[DFT (PBEsol)] cesium potassium rhodium fluoride (CsKRhF₆) [P3m1, No. 156], +1.5% shear strain between [0001] and [1-100]: net magnetic moment μ = 0.1 μB/atom
[DFT-LDA] Tl2WF6 [P-3m1], on the lattice of Tl2CrF6: DOS within ~0.2 eV of EF = 1.608 states/eV per atom
[r2SCAN+SOC] vanadium tantalum germanide (V₂TaGe₆) [C222, No. 21]: DOS within ~0.2 eV of EF = 0.470 states/eV per atom
[rVV10] C2MgN2Se2 [P21/c]: formation enthalpy = -0.1 eV/atom
[rev-vdW-DF2] antimony oxychloride [P4/nmm, No. 129]: volume = 18 Å3/atom [observed: SbOCl (P21/c): volume = 22.66 Å³/atom (diffraction)]
[optPBE-vdW] rubidium cadmium indium chloride (RbCdInCl₆) [P312, No. 149]: VRH shear modulus G = 6.75 GPa, Hill-averaged Young's modulus = 18.02 GPa, C11 = 38.80 GPa, C12 = 21.70 GPa, C13 = 13.68 GPa
[SevenNet-0 (machine-learned potential)] strontium scandium oxide (Sr₂Sc₂O₅) [P4/mmm, No. 123], -3% uniaxial strain along [100]: volume = 15 Å3/atom
[r2SCAN meta-GGA] cinnabar mercury telluride, -3.6% uniaxial strain along [0001]: strong-absorption onset (α = 10 μm⁻¹) = 1.905 eV, reflectance (589 nm) = 50.05 %, n at 589 nm = 5.399, imaginary refractive index (589 nm) = 1.514, n at 193 nm = 1.100, imaginary refractive index (193 nm) = 1.570 [observed: unstrained HgTe (F-43m): refractive index = 3.7]
[HSE06 hybrid DFT] Mg₂Hg₄Se₅S [P1, No. 1]: formation enthalpy = -0.7 eV/atom
[PBEsol+DMFT] thallium iron selenide (TlFeSe₂) [C2/m, No. 12], -1% uniaxial strain along [010] (remark: not the ground state): largest persistent d-electron local moment in the paramagnet = 0.999 Bohr magnetons, largest instantaneous d-electron local moment = 2.068 Bohr magnetons, quasiparticle mass enhancement factor m*/mb = 2.002
[r2SCAN meta-GGA] scandium zirconium oxide (Sc₄ZrO) [C2/c, No. 15], +3% uniaxial strain along [100]: length of lattice vector a = 14.76 angstrom, unit-cell edge length b = 5.656 angstrom, lattice parameter c = 6.048 angstrom, mass per unit volume = 3.923 g/cc, mean nearest-neighbor separation = 2.408 angstrom, shortest Sc nearest-neighbour distance = 2.219 angstrom
[PET-OMat-S (machine-learned potential)] Mg₃Y₃AgCuZn [P-6, No. 174]: lowest zone-centre optic mode frequency (negative when imaginary) = 79.94 cm^-1